Simulation summary

We ran optPBE-vdW on VF2Cl2 (P2/c) (at 4.5 GPa) and found that its atomic volume is 16 Å³ per atom.

When bismuth sulfide (BiS$_2$) (C2/m) is calculated with r2SCAN+D3(BJ), the atomic volume is 24 Å³ per atom.

When ordered Ga$_{0.75}$Al$_{0.25}$N (P3m1) (biaxially strained by -2.4% in the (0001) plane) is calculated with vdW-DF3-opt2, the atomic volume is 11 Å³ per atom.

We ran HSE06 on MgGeAs2 (I-42d) (at 1.5 GPa) and found that its atomic volume is 24 Å³ per atom.

When tetragonal Mn3Ge (I4/mmm) is calculated with LDA (remark: not the ground state; doubtful), the atomic volume is 11 Å³ per atom.

We ran PBEsol on potassium gold selenide (KAuSe$_2$) (P4/mbm) and found that its atomic volume is 27 Å³ per atom. In experiments on it, the volume is 27.16 Å³/atom (diffraction).

When Rb6ICl5 (P-62m) is calculated with r2SCAN+rVV10, the atomic volume is 37 Å³ per atom.

When Na$_3$AsS$_4$ (Pmn2$_1$) is calculated with AM05, the atomic volume is 28 Å³ per atom.

When AcK$_2$SbS$_4$ (P2/m) is calculated with PBEsol, the atomic volume is 28 Å³ per atom.

We ran N12 on InAlPAs (P3m1) (-1.5% uniaxial strain along [1-100]) and found that its atomic volume is 23 Å³ per atom.

We ran MS-PBEl on Al$_4$CO$_4$ (Cmc2$_1$) (biaxially strained by -0.5% in the (001) plane) and found that its atomic volume is 13 Å³ per atom. Experiment gives unstrained Al4CO4 (Cmc21) a volume of 12.46 Å³/atom (diffraction).

When Rb4NaH5 (R-3m) is calculated with PET-MAD-S 1.6+D3(BJ) (machine-learned potential), the atomic volume is 23 Å³ per atom.